Computed values

a learned potential, which relaxed it where DFT didn't predicts that RuBaNaO₄ [P4/nmm] has a volume, as a learned potential alone relaxes it of 13.75 Å³ per atom, a formation energy, as a learned potential alone relaxes it of -1.791 eV per atom and an energy above rivals, as a learned potential alone relaxes it of 127 meV per atom. In the lab, FeTlSe2 (C2/m) shows an ordered moment of 2.1 μB (powder, for Fe, neutron diffraction). DFT (r2SCAN) predicts that FeTlSe₂ [F222] has a largest atomic moment of 3.37 μB, a magnetisation of 0.00 T and a lead of parallel spins over the best other order of -417 meV per magnetic atom. Experimentally, CaCl2 (Pnnm) has a density of 2.15 g/cm³ (given as specific gravity) and a cohesive energy of 4.17 eV per atom (heats of formation). r2SCAN+rVV10 predicts that CaCl₂ [Pbcn] has a density of 2.26 g/cm³, an energy above competing phases of 8 meV/atom and a cohesive energy of 4.41 eV/atom. hybrid DFT (HSE06) gives BiBr₃ [P6₃/mmc] a calculated least direct gap of 3.79 eV.